CsHg<sub>2</sub>Br<sub>5</sub>(001) surface (#11) | DD-RSH-CAM, as a correction to r²SCAN+rVV10 (remark: about 0.3 eV more on a face of like energy) | depth of the DD-RSH-CAM conduction band minimum below the vacuum level: 3.68 eV | ionisation potential of the most stable crystal face calculated with DD-RSH-CAM: 7.86 eV
BeCdGe<sub>2</sub>As<sub>4</sub>(100) surface (#82) | DD-RSH-CAM, as a correction to r²SCAN | depth of the DD-RSH-CAM conduction band minimum below the vacuum level: 4.02 eV | ionisation potential of the most stable crystal face calculated with DD-RSH-CAM: 5.04 eV
rock-salt barium polonide(100) surface | DD-RSH-CAM, as a correction to r²SCAN | depth of the DD-RSH-CAM conduction band minimum below the vacuum level: 2.37 eV | ionisation potential of the most stable crystal face calculated with DD-RSH-CAM: 4.81 eV
GaAlSb<sub>2</sub>(11-20) surface (#160) | DD-RSH-CAM, as a correction to r²SCAN+rVV10 | depth of the DD-RSH-CAM conduction band minimum below the vacuum level: 3.82 eV | ionisation potential of the most stable crystal face calculated with DD-RSH-CAM: 4.98 eV
Cd<sub>5</sub>TeS<sub>4</sub>(100) surface (#119) | DD-RSH-CAM, as a correction to r²SCAN | depth of the DD-RSH-CAM conduction band minimum below the vacuum level: 4.41 eV | ionisation potential of the most stable crystal face calculated with DD-RSH-CAM: 6.10 eV
SrAlSiN3 (P21), (100) surface | DD-RSH-CAM, as a correction to r²SCAN | depth of the DD-RSH-CAM conduction band minimum below the vacuum level: -1.07 eV | ionisation potential of the most stable crystal face calculated with DD-RSH-CAM: 4.40 eV
greenockite (cadmium sulfide), (10-10) face | DD-RSH-CAM, as a correction to r²SCAN+rVV10 | depth of the DD-RSH-CAM conduction band minimum below the vacuum level: 4.25 eV | ionisation potential of the most stable crystal face calculated with DD-RSH-CAM: 7.12 eV [observed: CdS (P63mc): electron affinity 4.5 eV (n-type), ionisation energy 7.26 eV (photoemission)]